{"formula": "BaYSe2F", "sg": "P4/mmm, tetragonal", "xc": "HSE", "unit-cell parameter a [Å]": 5.576, "c-axis lattice parameter [Å]": 4.348, "calculated density [g/cm³]": 4.952, "mean distance to the closest neighbouring atom [Å]": 2.692}
{"formula": "In4B3P7", "sg": "Imm2, orthorhombic", "case": "at 12 GPa", "xc": "r²SCAN", "unit-cell parameter a [Å]": 3.507, "lattice constant b [Å]": 24.84, "c-axis lattice parameter [Å]": 5.415, "calculated density [g/cm³]": 4.988, "mean distance to the closest neighbouring atom [Å]": 2.102, "shortest P–X distance (X in the first shell) [Å]": 1.935}
{"formula": "Y4C3", "sg": "I-43d, cubic", "case": "at 3 GPa", "xc": "HSE", "unit-cell parameter a [Å]": 7.769, "calculated density [g/cm³]": 5.548, "mean distance to the closest neighbouring atom [Å]": 2.415, "shortest Y–X distance (X in the first shell) [Å]": 2.415, "maximum first-shell Y–neighbour separation r_max [Å]": 2.415, "ΔV/V [%]": -3.251}
{"formula": "ordered Ir2Te1.25S1.75", "sg": "P1, triclinic", "xc": "r²SCAN", "unit-cell parameter a [Å]": 6.407, "lattice constant b [Å]": 6.575, "c-axis lattice parameter [Å]": 8.950, "calculated density [g/cm³]": 10.57, "mean distance to the closest neighbouring atom [Å]": 2.440, "shortest Te–X distance (X in the first shell) [Å]": 2.500}
{"formula": "ordered Mg0.5Zn0.5HfPt2", "sg": "R-3m, rhombohedral", "case": "-1.2% uniaxial strain along [0001]", "xc": "r²SCAN", "unit-cell parameter a [Å]": 4.570, "c-axis lattice parameter [Å]": 21.99, "calculated density [g/cm³]": 15.37, "mean distance to the closest neighbouring atom [Å]": 2.730, "shortest Mg–X distance (X in the first shell) [Å]": 2.718, "maximum first-shell Mg–neighbour separation r_max [Å]": 2.799}
{"formula": "Sr2CoB2O6", "sg": "C2/m, monoclinic", "case": "-1.5% biaxial strain in the (001) plane", "xc": "GGA-PBEsol", "unit-cell parameter a [Å]": 8.810, "lattice constant b [Å]": 5.056, "c-axis lattice parameter [Å]": 6.136, "calculated density [g/cm³]": 4.823, "mean distance to the closest neighbouring atom [Å]": 1.652, "shortest B–X distance (X in the first shell) [Å]": 1.376}
{"formula": "ScBi2Se4", "sg": "R-3m, rhombohedral", "xc": "r²SCAN+rVV10", "unit-cell parameter a [Å]": 3.894, "c-axis lattice parameter [Å]": 42.24, "calculated density [g/cm³]": 6.994, "mean distance to the closest neighbouring atom [Å]": 2.782}
{"formula": "TiVGe2", "sg": "Pmm2", "case": "-1.5% biaxial strain in the (100) plane", "xc": "r²SCAN", "unit-cell parameter a [Å]": 2.996, "lattice constant b [Å]": 4.040, "c-axis lattice parameter [Å]": 4.967, "calculated density [g/cm³]": 6.741, "mean distance to the closest neighbouring atom [Å]": 2.624, "shortest V–X distance (X in the first shell) [Å]": 2.611}
{"formula": "Fe3Pd3Pt2Ni2", "sg": "Pm, monoclinic", "xc": "GGA-PBEsol", "unit-cell parameter a [Å]": 6.538, "lattice constant b [Å]": 2.694, "c-axis lattice parameter [Å]": 7.566, "calculated density [g/cm³]": 12.62, "mean distance to the closest neighbouring atom [Å]": 2.515, "cell angle beta (conventional cell) [°]": 101.0}
{"formula": "PtPdGeSi", "sg": "Pm", "case": "-1% uniaxial strain along [001]", "xc": "r²SCAN", "unit-cell parameter a [Å]": 5.738, "lattice constant b [Å]": 3.590, "c-axis lattice parameter [Å]": 6.053, "calculated density [g/cm³]": 10.71, "mean distance to the closest neighbouring atom [Å]": 2.460, "shortest Pt–X distance (X in the first shell) [Å]": 2.399}
{"formula": "Pt2AuCu2Pd3", "sg": "C2/m", "case": "+3.6% uniaxial strain along [010]", "xc": "r²SCAN", "unit-cell parameter a [Å]": 7.651, "lattice constant b [Å]": 8.079, "c-axis lattice parameter [Å]": 5.374, "calculated density [g/cm³]": 14.52, "mean distance to the closest neighbouring atom [Å]": 2.687, "shortest Pd–X distance (X in the first shell) [Å]": 2.687}
{"formula": "Ga3B3N4As2", "sg": "Amm2, orthorhombic", "xc": "r²SCAN+D3(BJ)", "remark": "doubtful: two programs disagree under rev-vdW-DF2", "unit-cell parameter a [Å]": 6.485}
{"formula": "ordered TiTa0.5Nb0.5Co2Al2", "sg": "Cm, monoclinic", "case": "-3% biaxial strain in the (001) plane", "xc": "r²SCAN", "unit-cell parameter a [Å]": 5.682, "lattice constant b [Å]": 8.252, "c-axis lattice parameter [Å]": 7.016, "calculated density [g/cm³]": 7.351, "mean distance to the closest neighbouring atom [Å]": 2.471, "shortest Ta–X distance (X in the first shell) [Å]": 2.633}
{"formula": "NbPt3", "sg": "I4/mmm, tetragonal", "case": "+2.4% biaxial strain in the (001) plane", "xc": "r²SCAN", "unit-cell parameter a [Å]": 4.035, "c-axis lattice parameter [Å]": 7.853, "calculated density [g/cm³]": 17.61, "mean distance to the closest neighbouring atom [Å]": 2.815, "shortest Pt–X distance (X in the first shell) [Å]": 2.815, "maximum first-shell Pt–neighbour separation r_max [Å]": 2.853}
{"formula": "C2Cl3N", "sg": "Cmc21, orthorhombic", "case": "at 3 GPa", "xc": "HSE06+D3", "unit-cell parameter a [Å]": 6.776, "lattice constant b [Å]": 6.707, "c-axis lattice parameter [Å]": 9.501, "calculated density [g/cm³]": 2.221, "mean distance to the closest neighbouring atom [Å]": 1.504, "first-shell ⟨d⟩ at the Cl site [Å]": 1.753}
{"formula": "Rh2RuAl4", "sg": "R3m, rhombohedral", "xc": "r²SCAN", "unit-cell parameter a [Å]": 2.817, "c-axis lattice parameter [Å]": 44.02, "calculated density [g/cm³]": 6.832, "mean distance to the closest neighbouring atom [Å]": 2.550, "shortest Al–X distance (X in the first shell) [Å]": 2.542, "maximum first-shell Al–neighbour separation r_max [Å]": 2.851}
{"formula": "CdAl4SbAs3Se", "sg": "Pm, monoclinic", "case": "+0.75% biaxial strain in the (100) plane", "xc": "HSE", "unit-cell parameter a [Å]": 7.119, "lattice constant b [Å]": 4.158, "c-axis lattice parameter [Å]": 17.31, "calculated density [g/cm³]": 4.226, "mean distance to the closest neighbouring atom [Å]": 2.493, "shortest Cd–X distance (X in the first shell) [Å]": 2.612}
{"formula": "N", "sg": "P42/mnm, tetragonal", "xc": "HSE06+D3", "remark": "doubtful: two programs disagree under rev-vdW-DF2", "unit-cell parameter a [Å]": 3.982}
{"formula": "MoNi7", "sg": "P-6m2", "xc": "r²SCAN", "unit-cell parameter a [Å]": 5.001, "c-axis lattice parameter [Å]": 4.065, "calculated density [g/cm³]": 9.558, "mean distance to the closest neighbouring atom [Å]": 2.478}
{"formula": "Cu", "sg": "Fm-3m", "xc": "r²SCAN", "unit-cell parameter a [Å]": 3.581, "calculated density [g/cm³]": 9.195, "mean distance to the closest neighbouring atom [Å]": 2.532, "shortest Cu–X distance (X in the first shell) [Å]": 2.532, "maximum first-shell Cu–neighbour separation r_max [Å]": 2.532, "experiment": "a = 3.62 Å (fcc), density = 8.92 g/cm³ (annealed)"}
{"formula": "PbFBr", "sg": "Cmcm, orthorhombic", "case": "started as Cmcm", "xc": "r²SCAN+rVV10", "unit-cell parameter a [Å]": 6.064, "lattice constant b [Å]": 11.73, "c-axis lattice parameter [Å]": 4.465, "calculated density [g/cm³]": 6.399, "mean distance to the closest neighbouring atom [Å]": 2.582, "shortest Pb–X distance (X any atom) [Å]": 2.356}
{"formula": "ordered MgSn0.5Si0.5N2", "sg": "I-4, tetragonal", "case": "-3% biaxial strain in the (001) plane", "xc": "r²SCAN", "unit-cell parameter a [Å]": 4.561, "c-axis lattice parameter [Å]": 9.147, "calculated density [g/cm³]": 4.389, "mean distance to the closest neighbouring atom [Å]": 1.870, "shortest Mg–X distance (X in the first shell) [Å]": 2.052, "maximum first-shell Mg–neighbour separation r_max [Å]": 2.079}
{"formula": "NiCu4", "sg": "P42/m", "case": "at 4 GPa", "xc": "r²SCAN", "unit-cell parameter a [Å]": 5.617, "c-axis lattice parameter [Å]": 6.957, "calculated density [g/cm³]": 9.467, "mean distance to the closest neighbouring atom [Å]": 2.476, "shortest Ni–X distance (X in the first shell) [Å]": 2.474, "maximum first-shell Ni–neighbour separation r_max [Å]": 2.512}
{"formula": "ordered MgSe0.125Te0.875", "sg": "Fmm2, orthorhombic", "case": "+0.75% biaxial strain in the (100) plane", "xc": "HSE", "unit-cell parameter a [Å]": 8.982, "lattice constant b [Å]": 18.23, "c-axis lattice parameter [Å]": 12.87, "calculated density [g/cm³]": 3.679, "mean distance to the closest neighbouring atom [Å]": 2.735, "shortest Se–X distance (X in the first shell) [Å]": 2.615}
{"formula": "Zn4Hg3Se3Te4", "sg": "R3m", "case": "-2% biaxial strain in the (0001) plane", "xc": "r²SCAN", "unit-cell parameter a [Å]": 4.231, "c-axis lattice parameter [Å]": 76.20, "calculated density [g/cm³]": 6.790, "mean distance to the closest neighbouring atom [Å]": 2.598, "shortest Se–X distance (X in the first shell) [Å]": 2.457, "maximum first-shell Se–neighbour separation r_max [Å]": 2.636}
{"formula": "HfSe3", "sg": "Cmcm, orthorhombic", "case": "+1% biaxial strain in the (010) plane", "xc": "HSE06+D3", "unit-cell parameter a [Å]": 5.419, "lattice constant b [Å]": 19.24, "c-axis lattice parameter [Å]": 3.748, "calculated density [g/cm³]": 7.060, "mean distance to the closest neighbouring atom [Å]": 2.522, "shortest Hf–X distance (X in the first shell) [Å]": 2.701}
{"formula": "Zr3Ti3N", "sg": "P1, triclinic", "case": "at 1.5 GPa", "xc": "r²SCAN", "unit-cell parameter a [Å]": 4.922, "lattice constant b [Å]": 5.213, "c-axis lattice parameter [Å]": 5.489, "calculated density [g/cm³]": 5.728, "mean distance to the closest neighbouring atom [Å]": 2.145, "shortest Zr–X distance (X in the first shell) [Å]": 2.214}
{"formula": "ZrV2C", "sg": "Cmcm, orthorhombic", "case": "-1.2% biaxial strain in the (010) plane", "xc": "r²SCAN", "unit-cell parameter a [Å]": 3.137, "lattice constant b [Å]": 9.333, "c-axis lattice parameter [Å]": 6.921, "calculated density [g/cm³]": 6.723, "mean distance to the closest neighbouring atom [Å]": 2.266, "shortest C–X distance (X in the first shell) [Å]": 2.169}
{"formula": "Mn6BGe2", "sg": "P-62m, hexagonal", "xc": "r²SCAN", "unit-cell parameter a [Å]": 6.471, "c-axis lattice parameter [Å]": 3.177, "calculated density [g/cm³]": 7.002, "mean distance to the closest neighbouring atom [Å]": 2.380, "shortest B–X distance (X in the first shell) [Å]": 2.197, "maximum first-shell B–neighbour separation r_max [Å]": 2.197}
{"formula": "D022 VAl3", "case": "+2% biaxial strain in the (110) plane", "xc": "r²SCAN", "unit-cell parameter a [Å]": 3.771, "c-axis lattice parameter [Å]": 8.400, "calculated density [g/cm³]": 3.667, "mean distance to the closest neighbouring atom [Å]": 2.634, "shortest Al–X distance (X in the first shell) [Å]": 2.634, "maximum first-shell Al–neighbour separation r_max [Å]": 2.822, "experiment": "unstrained VAl3 (I4/mmm): a = 3.78, c = 8.321 Å (diffraction)"}
{"formula": "Ti2ZrSe2Te4", "sg": "P3m1", "case": "-1.6% biaxial strain in the (0001) plane", "xc": "r²SCAN+rVV10", "unit-cell parameter a [Å]": 3.664, "c-axis lattice parameter [Å]": 21.05, "calculated density [g/cm³]": 5.802, "mean distance to the closest neighbouring atom [Å]": 2.752, "shortest Ti–X distance (X in the first shell) [Å]": 2.621, "maximum first-shell Ti–neighbour separation r_max [Å]": 2.771}
{"formula": "HfZrMoTiO8", "sg": "P222, orthorhombic", "case": "+1.6% uniaxial strain along [010]", "xc": "HSE", "unit-cell parameter a [Å]": 4.908, "lattice constant b [Å]": 5.140, "c-axis lattice parameter [Å]": 5.042, "calculated density [g/cm³]": 7.071, "mean distance to the closest neighbouring atom [Å]": 1.954, "shortest O–X distance (X in the first shell) [Å]": 1.865}